DFT-r2SCAN gives Ag3Cu3AlSn (space group Pm, monoclinic) (+3.6% biaxial strain in the (001) plane) a mean atomic volume of 16.0 Å³ per atom.
PET-MAD-S 1.6 (machine-learned potential) gives ordered In0.75Al0.25N (space group P3m1, trigonal) a mean atomic volume of 14.2 Å³ per atom.
PET-OMat-S (machine-learned potential) gives Hf3Zr2C5 (space group C2/m) (-0.8% uniaxial strain along [001]) a mean atomic volume of 12.7 Å³ per atom.
MACE-MPA-0 (machine-learned potential) gives InGaO3 (space group C2/m, monoclinic) (at 4 GPa) a mean atomic volume of 11.6 Å³ per atom. Experimentally, InGaO3 (P63/mmc) at ambient pressure has a volume of 11.42 Å³/atom (diffraction).
DFT-PBE predicts that Ta3Zr2N5 (space group R-3m, rhombohedral) has a mean atomic volume of 11.3 Å³ per atom.
DFT-PBE gives Si3Ge5 (space group P3m1) a mean atomic volume of 22.5 Å³ per atom.
PET-OMat-S (machine-learned potential) gives Mn15Co (space group Pm-3m, cubic) a mean atomic volume of 11.4 Å³ per atom.
DFT-PBEsol gives SrHfS3 (space group P3m1, trigonal) a mean atomic volume of 22.8 Å³ per atom.